At the hybrid DFT (HSE06) level, the point defect Cl_{S} in PdBiS [P213] (sublattice concentration 1/8) shows a density of states within about 0.4 eV of the Fermi level of 0.244 states/eV per atom.
According to optPBE-vdW, the (11-20) surface plane of zinc metasilicate [R3m] (film thickness 9.4 Å) (remark: doubtful: it includes the strain energy of another functional's geometry) has a surface energy of -0.03 J/m2.
According to DFT (PBEsol), a (001) film of Ti3Zn2O (about 8 Å thick (on the ordered crystal's own axes), with Hf for the outermost Ti) has a density of states within about 0.2 eV of the Fermi level of 0.855 states/eV per atom, a spin polarisation near the Fermi level of 0.38 % and a largest spin moment on one atom of 0.087 μB.
At the DFT (PBEsol) level, the (100) surface of MgIrZn2 [I-4m2] (5.6 Å film) shows a surface energy of 1.51 J/m2.
According to r²SCAN+rVV10, Pd substituting for Co in WMoRu5Co [Amm2] (1 in 4) (remark: doubtful: it includes the strain energy of another functional's geometry) has a substitution energy of -0.35 eV.
According to HSEsol, the point defect Nb_{Ta} in a sheet of tantalum diselenide (sublattice concentration 1/12) (remark: doubtful: a reported test of magnetic order or of stability may not show what is said of it) has a calculated gap between filled and empty levels of 0.088 eV.
According to DFT (PBEsol), cadmium silicon phosphide chalcopyrite (remark: doubtful) has a mean electronic relative permittivity of 11.08 and a long-wavelength refractive index (mean over directions) of 3.328. Measurements on CdSiP2 (I-42d) find a refractive index of 3.16 (at 1067 nm, in the basal plane, quoted index for the OPO signal beam).
According to MACE-MPA-0 (machine-learned potential), Nb substituting for Sb in Pd2SbTe3 [P-3] (1 in 6) has a substitution energy of 1.02 eV.
At the DFT (PBEsol) level, ordered Ba0.5Sr0.5TiO3 [Imm2] shows a calculated band gap of 1.96 eV. Experimentally, Ba0.5Sr0.5TiO3 (alloy, Pm-3m) has an optical gap of 3.05 eV (film, spin-coated at 5500 rpm on Si, annealed at 850 C, Tauc plot from reflectance).
According to DFT (r2SCAN), the neutral point defect Vac_{Mn} in Ta2MnCo [P4/mmm] (32-atom supercell) has a mean outward shift of the defect site's first shell of neighbours of -0.048 Å and a largest shift of a host atom of 0.048 Å.
According to hybrid DFT (HSE06), the (110) surface plane of PdNi4Cu4 [I4/mmm] (film thickness 10.7 Å) has a net magnetic moment of 0.45 μB/atom.
According to DFT (r2SCAN), the point defect B_{Si} (next to 4 Si) in GeSi2 [Pmna] (sublattice concentration 1/16) has a substitution energy of 0.84 eV.
According to DFT-LDA, the (110) surface of HfMoSi4 [P4/mmm] (9.1 Å film) (remark: doubtful: it includes the strain energy of another functional's geometry) has a surface energy of 2.06 J/m2.
At the DFT (r2SCAN) level, the point defect Ga_{Si} in K2NiF4-type dicalcium silicate (sublattice concentration 1/5) shows a lattice constant a of 3.613 Å, a lattice constant c of 11.69 Å, a mean distance from the doped site to its 6 nearest neighbours of 1.931 Å and a change in volume per atom of 3.062 %.
According to DFT (r2SCAN), the (10-10) surface plane of TiMoSi [P-62m] (film thickness 11.9 Å) has a density of states within about 0.2 eV of the Fermi level of 0.705 states/eV per atom.
According to optB88-vdW, the (11-20) surface plane of TlCdCrCl6 [P312] (film thickness 6.5 Å) has a net magnetic moment of 0.33 μB/atom.
According to MACE-MPA-0 (machine-learned potential), Co8Ga7Ni [Fd-3m] (far pair) has an interaction energy of the pair (negative for attraction) of -0.025 eV.
At the DFT (r2SCAN) level, the (110) surface plane of VNi2Al3 [P4/mmm] (film thickness 7.8 Å) shows a surface energy of 1.95 J/m2.
According to DFT (r2SCAN), the (001) surface plane of LiVSi2O6 pyroxene (film thickness 9.9 Å) has an electron affinity of 5.10 eV.
According to N12, a freestanding sheet of molybdenum nitride trichloride [P-1] (number of layers: 2) has an electron affinity of 5.93 eV.
According to DFT-LDA, Pb7S6Te [R-3m] has a calculated widest gap near the Fermi level of 0.358 eV and a calculated gap between filled and empty levels of 0.358 eV.
At the vdW-DF level, a slab model of the (100) surface of CaIr2GaSi (thickness ≈ 8 Å, indices referred to the ordered cell) shows a density of states within about 0.2 eV of the Fermi level of 0.429 states/eV per atom.
According to hybrid DFT (HSE06), AlBAs2 [P-4m2] has a calculated widest gap near the Fermi level of 1.295 eV and a calculated gap between filled and empty levels of 1.295 eV.
According to DFT (PBEsol), a neutral N interstitial in YbGa2Al2 [I4/mmm] (25-atom cell, from the pure elements) has a formation energy of -0.15 eV.